| Crystal | Symmetry | Case | Method | Remark | Result | observed |
|---|---|---|---|---|---|---|
| KLi₃In₄Te₈ | P4̄ | - | HSE | - | calculated fundamental gap including spin–orbit effects 1.86 eV | - |
| Al₃BC | R3m | - | r²SCAN | - | formation energy per atom -0.1 eV/atom | - |
| MgNi₂₆Pd₂In₈Ga₃N₈ | Pm | (001) surface | RPBE | - | oxygen adsorption energy calculated with the RPBE functional 0.87 eV; E_ads of CO (RPBE) -0.92 eV; RPBE adsorption energy difference ΔE_O − ΔE_CO 1.79 eV | - |
| YCu₂O₄ | C2/c | - | r2SCAN+U+rVV10 | - | ρ 6.17 g/cm³; formation energy with respect to competing phases -51 meV atom⁻¹ | - |
| Al₃S₄Cl | C2 | - | r²SCAN | - | V/N 24 A^3/atom | - |
| AgI | P4/nmm | (101) surface | r2SCAN+rVV10 | perhaps lowered by a distortion | surface energy σ 0.3 J/m^2 | - |
| Ca₈Ge₁₅MoO₄₀ | Pm | - | r2SCANh | - | calculated fundamental gap including spin–orbit effects 2.15 eV; ρ 5.14 g/cm³; formation energy with respect to competing phases 22 meV atom⁻¹ | - |
| Rb₆OCl₄ | R3̄c | - | r²SCAN | - | K0 15 GPa | - |
| InTiS₂ | R3̄m | - | r²SCAN | - | formation energy per atom -1.2 eV/atom | - |
| AgCuMgSiTe₄ | Pc | - | HSE | - | calculated Eg (direct) 1.87 eV | - |
| Sr₁₁Sb₄Te₅ | Cc | neutral vacancy on the tellurium sublattice (VTe), Te-rich | r2SCAN+rVV10 | - | formation enthalpy 4.5 eV | - |
| La2YThN4 | R-3m | - | GGA-PBEsol | - | K0 152 GPa | - |
| HgTe | Pmma | - | r2SCAN+rVV10 | - | ρ 7.76 g/cm³; formation energy with respect to competing phases 69 meV atom⁻¹; cohesive energy per atom 1.72 eV/atom; DOS at EF 0.01 per eV per atom | HgTe (F-43m): cohesive energy 1.64 eV per atom; HgTe (sphalerite, F-43m): density 8.0855 g/cm³ (298 K, X-ray density) |
| MgInAsTe | P3m1 | temperature: 300, doping: 19 | scattering in proportion to the density of states in r2SCAN with spin-orbit coupling | - | S (ne = 10¹⁹ cm⁻³, T = 300 K, τ⁻¹ ∝ DOS) -21 μV/K; p-type Seebeck coefficient S (10¹⁹ cm⁻³, 300 K, DOS-proportional scattering) 134 μV/K | - |
| Li₈Sr₃Ca₃Si₄N₁₂ | P1 | - | an estimate of Ce³⁺'s light (PBEsol ΔSCF and a learned potential's force constants) | - | Ce(III) luminescence Stokes shift (est.) 0.43 eV; estimated FWHM of each of the two Ce³⁺ emission bands at 300 K 271 meV | - |
| Ti₁₅Sn₄WO₄₀ | P1 | (110) surface | r²SCAN | - | surface energy σ 0.9 J/m^2 | - |